Compound & Space group & System & Method & Remark & Result & experiment \\
\hline
zinc-blende LiF & F-43m & - & r2SCAN & - & average volume per atom 9.9 Å³/atom & LiF (Fm-3m): volume = 8.17 Å³/atom (diffraction) \\
ZnTe & F-43m & - & the study of doping limits (r2SCAN, against HSE06's band edges) & - & n-type doping limit below the CBM 0.37 eV; p-type doping limit above the VBM -0.56 eV & - \\
Sr$_2$(AsO$_4$)Cl & P2$_1$/c & - & HSE06 & - & HSE06 Fermi surface complexity factor for electrons 1; effective mass m* of electrons along the axis of smallest mass from the HSE06 hybrid functional 0.45 m₀; maximum eigenvalue of the electron effective mass tensor at the HSE06 level 0.50 m₀; smallest HSE06-calculated vertical energy difference between the electron band and the next band near the CB edge 1.33 eV; assured electron complexity factor (HSE06) 1; assured DOS mass m$_d$* for electrons from HSE06 0.46 m₀ & - \\
Hg2SiO4 & Fddd & - & r2SCAN & - & bulk modulus B$_0$ 74 GPa & - \\
BaSr$_8$CaBe$_4$Ti$_2$N$_{12}$ & P4/nmm & - & r2SCAN & - & E$_{compound}$ − E$_{competing}$ phases 36 meV atom⁻¹ & - \\
strontium cadmium molybdenum oxide (Sr2CdMoO6) & P2_1/c & - & r2SCAN & - & calculated bandgap energy 2.82 eV & - \\
CaCu2O4 & I41/a & - & HSE06 & - & calculated smallest direct gap 2.31 eV & - \\
Ti8C3N4 & R-3m & - & PBEsol & - & G-modulus 181 GPa; Young's modulus (Y) 440 GPa & - \\
LiY$_2$AsO$_6$ & P2$_1$/c & (112) slab & r2SCAN & - & E$_{surf}$ 1.31 J/m2 & - \\
MgCdZn$_2$S$_4$ & I-4 & - & r2SCAN+rVV10 & - & G-modulus 25 GPa; Young's modulus (Y) 67 GPa & - \\
Sc$_3$Ni$_7$B$_2$ & P6$_3$/mmc & (10-12) slab, spin-unpolarized & PBEsol & - & E$_{surf}$ 2.35 J/m2 & - \\
wolframite nickel tungstate & - & (010) slab & band alignment (HSE06, as a correction to r2SCAN+U) & - & ΔE$_c$ relative to GaAs (HSE06) 0.33 eV; HSE06 valence band offset (hole barrier) from GaAs 2.30 eV; minimum carrier injection barrier from GaAs at the lowest-energy surface in HSE06 0.33 eV & - \\
CdVO$_3$ & P2$_1$/c & - & r2SCAN+U & - & average volume per atom 10.6 Å³/atom & CdVO3 (Pnma): volume = 13.39 Å³/atom (diffraction) \\
Ga$_2$Al$_2$Ge$_4$TeSe$_3$ & R3m & (0001) slab, against: TiO2 & band alignment (HSE06, as a correction to r2SCAN+rVV10) & from the mean of two unlike faces & HSE06 conduction band offset at the most stable surface relative to rutile TiO$_2$ 1.08 eV; hole barrier height from rutile TiO$_2$ (HSE06) -3.29 eV; limiting carrier injection barrier from rutile TiO$_2$ (HSE06) -3.29 eV & - \\
ScZr$_{11}$N$_{16}$ & P-4 & - & r2SCAN & - & average volume per atom 11.1 Å³/atom & - \\
GaAl3P4 & Pmn21 & - & r2SCAN+rVV10 & - & density ρ 2.80 g cm⁻³; E$_{compound}$ − E$_{competing}$ phases 9 meV atom⁻¹; cohesive energy (E$_{coh}$) 4.23 eV/atom & - \\